DFT results

Task: estimate the PBEsol result for CoPtAl2 (R3).
Answer: mean atomic volume 13.2 A^3/atom

Task: estimate the BLYP result for HgZnSSe (Cm).
Answer: mean atomic volume 27.0 A^3/atom

Task: estimate the PET-OMat-S (machine-learned potential) result for Fe3Al (Fm-3m).
Answer: mean atomic volume 11.7 A^3/atom

Task: estimate the r2SCAN+rVV10 result for Hf3TaN (Pm-3m).
Answer: mean atomic volume 17.3 A^3/atom

Q: What does r2SCAN give for Zn4SnTe5 (Imm2)?
A: The mean atomic volume is 31.3 A^3/atom.

Q: What does PBEsol give for ZrTa3Pt2Ge4 (Cm)?
A: The mean atomic volume is 16.6 A^3/atom.

Q: What does PBEsol give for Zr2MnIr2RuAl2 (P-4m2)?
A: The mean atomic volume is 15.0 A^3/atom.

Q: What does vdW-DF2 give for RbNaRhF6 (P312)?
A: The mean atomic volume is 18.8 A^3/atom.

Q: What does r2SCAN give for Mn2RuGa (P4/mmm) (external pressure of 8 GPa)?
A: The mean atomic volume is 13.1 A^3/atom.

Task: estimate the HSE06 result for Ru3Ni3GeSi5 (P4mm).
Answer: mean atomic volume 12.4 A^3/atom

Task: estimate the r2SCAN result for BiP (Pnma) (external pressure of 0.5 GPa).
Answer: mean atomic volume 24.5 A^3/atom

Q: What does PET-OMAD-S (machine-learned potential) give for cubic CsPbCl3 (Pm-3m) (uniaxially strained by +1% along [110])?
A: The mean atomic volume is 35.5 A^3/atom.
Experimentally, unstrained CsPbCl3 (Pm-3m) has a volume of 35.22 Å³/atom (diffraction).

Task: estimate the SevenNet-l3i5 (machine-learned potential) result for Hf3Ni4Si4 (Immm).
Answer: mean atomic volume 14.1 A^3/atom

Q: What does r2SCAN give for 3R-AgInO2 (-1% (11-20) biaxial strain)?
A: The mean atomic volume is 14.7 A^3/atom.
Experimentally, unstrained AgInO2 (R-3m) has a volume of 14.63 Å³/atom (diffraction).

Task: estimate the r2SCAN result for Ag3AsO4 (C2/c).
Answer: mean atomic volume 14.7 A^3/atom
Measurements on Ag3AsO4 (P-43n) find a volume of 14.31 Å³/atom (diffraction).

Q: What does PBEsol give for Ru3CoNiAl5 (P4mm) (external pressure of 8 GPa)?
A: The mean atomic volume is 12.1 A^3/atom.

Task: estimate the rev-vdW-DF2 result for SiSe3 (P21/m).
Answer: mean atomic volume 24.1 A^3/atom

Q: What does r2SCAN give for CdO (P42/mmc)?
A: The mean atomic volume is 16.2 A^3/atom.
As measured, CdO (Fm-3m) has a volume of 12.94 Å³/atom (diffraction).

Task: estimate the Stillinger-Weber (force field) result for Cd4Se3Te (Cm) (+1.2% (100) biaxial strain).
Answer: mean atomic volume 29.7 A^3/atom

Task: estimate the r2SCAN result for Mg2AgAlS4 (I-4).
Answer: mean atomic volume 21.9 A^3/atom

Q: What does PBEsol give for Y6CoBiSb (P-6) (+3% (10-10) biaxial strain)?
A: The mean atomic volume is 27.1 A^3/atom.

Q: What does HSE06 give for Hf2TiSi2 (C2/m)?
A: The mean atomic volume is 17.4 A^3/atom.

Q: What does MACE-MPA-0 (machine-learned potential) give for Mg4Bi2O (I4/mmm)?
A: The mean atomic volume is 20.3 A^3/atom.

Task: estimate the PET-OMat-S (machine-learned potential) result for AuO (P21/c).
Answer: mean atomic volume 15.4 A^3/atom